In the lab, LiSbO3 (Pnna) shows a volume of 10.78 Å³/atom (diffraction). DFT (r2SCAN) predicts that LiSbO3 (C2/m) has a volume per atom of 12 Å³/atom.
DFT (r2SCAN) predicts that LuMgTl (F$\bar{4}$3m, no. 216) has a volume per atom of 27 Å³/atom.
DFT (r2SCAN) gives Y$_{11}$Mg$_{2}$Ni$_{6}$ (Cm, no. 8) a volume per atom of 24 Å³/atom.
DFT (r2SCAN) gives Pt6Ga2Al7 (R-3) a volume per atom of 16 Å³/atom.
Experimentally, CsNbF6 (R-3) has a volume of 18.22 Å³/atom (diffraction). DFT-PBE predicts that CsNbF6 (R-3m) has a volume per atom of 21 Å³/atom.
DFT (r2SCAN) predicts that Cs$_{2}$Hg$_{3}$F$_{6}$ (I4/mmm, no. 139) has a volume per atom of 23 Å³/atom.
DFT (r2SCAN) predicts that AcMgTl2 (Fm-3m) has a volume per atom of 30 Å³/atom.
DFT (r2SCAN) predicts that HfVMo (Imma, no. 74) has a volume per atom of 17 Å³/atom.
DFT-PBE gives BaIrGe$_{3}$ (I4mm, no. 107) a volume per atom of 22 Å³/atom.
DFT (r2SCAN) predicts that Nb2Ir2GaSb (I-42d) has a volume per atom of 19 Å³/atom.
r2SCAN+rVV10 gives Cr2CBr2 (P-3m1) a volume per atom of 16 Å³/atom.
DFT (r2SCAN) predicts that CeNi$_{2}$P$_{2}$ (I4/mmm, no. 139) has a volume per atom of 15 Å³/atom.
HSEsol gives Cs$_{2}$AgCuBr$_{6}$ (Cmmm, no. 65) a volume per atom of 31 Å³/atom.
DFT (r2SCAN) predicts that NaInSnS$_{4}$ (Pmma, no. 51) has a volume per atom of 24 Å³/atom.
r2SCAN+D4 predicts that Ag$_{3}$Bi$_{2}$Te$_{3}$I$_{3}$ (P31m, no. 157) has a volume per atom of 35 Å³/atom.
r2SCAN+rVV10 gives K$_{3}$N$_{2}$F$_{9}$ (R32, no. 155) a volume per atom of 18 Å³/atom.
DFT (r2SCAN) gives La$_{2}$UO$_{6}$ (Immm, no. 71) a volume per atom of 14 Å³/atom.
In the lab, NdVO4 (I41/amd) shows a volume of 14.39 Å³/atom (diffraction). DFT (r2SCAN) predicts that NdVO4 (I41/amd) has a volume per atom of 15 Å³/atom.
In experiments on LiCN (Pnma), the volume is 17.69 Å³/atom (diffraction). DFT (r2SCAN) predicts that lithium cyanide (Pnma, no. 62) has a volume per atom of 17 Å³/atom.
DFT-PBE predicts that CaRu2Ge2 (I4/mmm) has a volume per atom of 18 Å³/atom.
DFT-PBE gives ThRh$_{3}$CdS$_{2}$ (R$\bar{3}$m, no. 166) a volume per atom of 19 Å³/atom.
vdW-DF-cx predicts that Mg(OH)2·H2O (Cm) has a volume per atom of 8 Å³/atom.
DFT (r2SCAN) predicts that LiBaF3 (Pm-3m) has a volume per atom of 13 Å³/atom.
HSEsol predicts that InSn$_{2}$Br$_{5}$ (I4/mcm, no. 140) has a volume per atom of 30 Å³/atom.